[DFT-HSE06] InAlSeS2 [P6_1, No. 169]: calculated least direct gap = 2.95 eV, calculated band gap with spin-orbit coupling = 2.89 eV
[DFT-HSE06] Cd6GeO8 [Fm-3m, No. 225]: calculated least direct gap = 1.43 eV
[r2SCANh] inverse spinel dizinc stannate [Imma, No. 74]: calculated least direct gap = 2.57 eV, calculated band gap with spin-orbit coupling = 2.57 eV, density = 6.47 g/cm³, energy above competing phases = 19 meV/atom; vs measured: Zn2SnO4 (spinel, Fd-3m): density 6.393 g/cm³ (X-ray density)
[DFT-HSE06] MgGeAs2 [I-42d]: calculated least direct gap = 1.57 eV
[r2SCANh] CdAlBiTe [Pmn2_1, No. 31]: calculated least direct gap = 0.92 eV, density = 5.94 g/cm³
[DFT-r2SCAN] Sc3GaO6 [Cmc21]: calculated least direct gap = 4.64 eV
[DFT-HSE06] InGaTe3 [Cc, No. 9]: calculated least direct gap = 1.44 eV, density = 5.43 g/cm³, energy above competing phases = 3 meV/atom
[DFT-HSE06] SrLaZnRuO6 [Pc, No. 7]: calculated least direct gap = 2.71 eV, calculated band gap with spin-orbit coupling = 2.59 eV
[DFT-HSE06] ScInS3 [R3c, No. 161]: calculated least direct gap = 2.73 eV, calculated band gap with spin-orbit coupling = 2.71 eV
[DFT-HSE06] ordered AgIn0.5Ga0.5Se2 [I-4, No. 82]: calculated least direct gap = 1.19 eV; vs measured: AgIn0.5Ga0.5Se2 (alloy, I-42d): band gap 1.4 eV (optical transmission edge)
[DFT-r2SCAN] orthorhombic Ca2Si [Pnma]: calculated least direct gap = 0.54 eV; vs measured: band gap 0.9 eV (298 K)
[PBE0] BaBPO5 [P3221]: calculated least direct gap = 8.28 eV, calculated band gap with spin-orbit coupling = 8.28 eV, density = 4.18 g/cm³, energy above competing phases = -19 meV/atom
[DFT-HSE06] Hg(OH)F [P212121]: calculated least direct gap = 3.06 eV, calculated band gap with spin-orbit coupling = 2.62 eV
[DFT-HSE06] AgZnGaTe3 [Cm, No. 8]: calculated least direct gap = 0.98 eV
[DFT-HSE06] Lu2MgS4 [Fd-3m, No. 227]: calculated least direct gap = 2.89 eV, density = 5.04 g/cm³, energy above competing phases = -14 meV/atom
[DFT-HSE06] ordered CaSe0.25S0.75 [Pm-3m, No. 221]: calculated least direct gap = 3.30 eV, calculated band gap with spin-orbit coupling = 3.23 eV, density = 2.91 g/cm³, energy above competing phases = 13 meV/atom
[r2SCANh] Pb2PtO4 [Pbam]: calculated least direct gap = 1.62 eV, density = 9.69 g/cm³, energy above competing phases = -16 meV/atom
[DFT-HSE06] SrBe2N2 [I4/mcm, No. 140]: calculated least direct gap = 3.18 eV
[DFT-HSE06] BeZnSn2As4 [I-4, No. 82]: calculated least direct gap = 1.16 eV, density = 5.35 g/cm³, energy above competing phases = 7 meV/atom
[DFT-HSE06] dicalcium germanate (Ca2GeO4) [P2_1/c, No. 14]: calculated least direct gap = 5.54 eV, calculated band gap with spin-orbit coupling = 5.54 eV
[r2SCAN+U+rVV10] Li4Co3Sn3Sb2O16 [Cm]: calculated least direct gap = 1.07 eV
[HSEsol] Ti3GeO8 [P2/m, No. 10]: calculated least direct gap = 3.25 eV, calculated band gap with spin-orbit coupling = 3.25 eV, density = 4.84 g/cm³, energy above competing phases = 21 meV/atom
[DFT-HSE06] ordered Sr0.5Ca0.5O2 [C2, No. 5]: calculated least direct gap = 5.68 eV
[DFT-HSE06] Tl4SnS4 [P2_1/c, No. 14]: calculated least direct gap = 2.57 eV, calculated band gap with spin-orbit coupling = 2.33 eV, density = 6.36 g/cm³, energy above competing phases = -30 meV/atom; vs measured: band gap 1.31 eV, band gap 2.0 eV, density 6.9 g/cm³
[DFT-HSE06] yttrium digermanate (Y2Ge2O7) [P-1, No. 2]: calculated least direct gap = 5.15 eV, calculated band gap with spin-orbit coupling = 5.15 eV
[DFT-HSE06] rubidium lanthanum tungstate (RbLaW2O8) [C2/m, No. 12]: calculated least direct gap = 5.29 eV, calculated band gap with spin-orbit coupling = 5.21 eV, density = 6.77 g/cm³, energy above competing phases = -28 meV/atom
[DFT-HSE06] CrGeSe3 [R-3, No. 148]: calculated least direct gap = 1.91 eV
[DFT-HSE06] BI3 [P63/m]: calculated least direct gap = 3.69 eV
[DFT-HSE06] rubidium cyanamide (Rb2CN2) [C2/m, No. 12]: calculated least direct gap = 4.23 eV
[DFT-HSE06] AgBiOSe [P4/nmm, No. 129]: calculated least direct gap = 1.37 eV, calculated band gap with spin-orbit coupling = 0.88 eV; vs measured: band gap 0.95 eV (powder, diffuse reflectance)
[DFT-HSE06] Ba3Lu4O9 [R32, No. 155]: calculated least direct gap = 4.70 eV; vs measured: Ba3Lu4O9 (R3): band gap 5.64 eV (powder, diffuse reflectance)
[DFT-HSE06] CsNa2AsO4 [I-42m, No. 121]: calculated least direct gap = 5.22 eV